{"compound": "MgGe2O3", "space_group": "Pnma", "method": "r2SCAN", "atomic volume [Å3/atom]": 13.6}
{"compound": "PdY2Sb2", "space_group": "P6_3mc", "method": "r2SCAN", "atomic volume [Å3/atom]": 25.6}
{"compound": "Sc2Ba2O5", "space_group": "Ima2", "method": "PBE0", "atomic volume [Å3/atom]": 16.2}
{"compound": "Al2GeS", "space_group": "I-42d", "method": "r²SCAN+rVV10", "atomic volume [Å3/atom]": 21.7}
{"compound": "Na2PtO6H6", "space_group": "R-3", "method": "r²SCAN+rVV10", "atomic volume [Å3/atom]": 8.7, "lab value": "Na2PtO6H6 (P-3): volume 9.33 Å³/atom (diffraction)"}
{"compound": "WSn3O6", "space_group": "R-3", "method": "r2SCAN", "atomic volume [Å3/atom]": 14.8}
{"compound": "Fe3Co4Ga", "space_group": "P4/mmm", "method": "r2SCAN", "atomic volume [Å3/atom]": 11.5}
{"compound": "CuGeAsTe", "space_group": "R3m", "method": "HSE06+D3", "atomic volume [Å3/atom]": 23.5}
{"compound": "TlTiO5As", "space_group": "Pna2_1", "method": "HSE06", "atomic volume [Å3/atom]": 15.0}
{"compound": "Al2SrAs2O7", "space_group": "R-3c", "method": "r2SCAN", "atomic volume [Å3/atom]": 15.3}
{"compound": "PdSc2S", "space_group": "Cmcm", "method": "r²SCAN+rVV10", "atomic volume [Å3/atom]": 18.2}
{"compound": "KNdMnWO6", "space_group": "P21", "method": "r²SCAN+U", "atomic volume [Å3/atom]": 12.9}
{"compound": "KCuO", "space_group": "I4/mmm", "method": "r²SCAN+U", "atomic volume [Å3/atom]": 19.5, "lab value": "volume 19.82 Å³/atom (diffraction)"}
{"compound": "sinhalite (MgAlO4B)", "method": "r2SCAN", "atomic volume [Å3/atom]": 8.9, "lab value": "volume 8.66 Å³/atom (diffraction)"}
{"compound": "MgCdZn2Te4", "space_group": "I-4", "method": "r2SCAN", "atomic volume [Å3/atom]": 31.4}
{"compound": "Sn6Ba2Li", "space_group": "P-3m1", "method": "r2SCAN", "atomic volume [Å3/atom]": 30.1}